C6H13N3O2S (P-1): calculated and measured properties

### Volume
| source | value | notes |
|---|---|---|
| r2SCAN+rVV10 | 8.73 Å³/atom | calculated |
| expt. | 9.25 Å³/atom | 173 K, diffraction |